Q: What does r²SCAN give for cubic Li2RhGa [F-43m]?
A: The mass per unit volume is 5.902 g/cc, the average nearest-neighbor distance is 2.573 Å, the a-axis lattice constant is 5.943 Å and the average distance from the Rh site to its 8 nearest neighbors is 2.573 Å.
In experiments on it, a = 6.032 Å (diffraction).

Task: estimate the r²SCAN result for monoclinic H4FeO2Br2 [C2/m] (remark: doubtful: the run may have ended in a false, metastable or unconverged electronic or spin state).
Answer: orientationally averaged effective hole mass (harmonic average) 4.506 m_0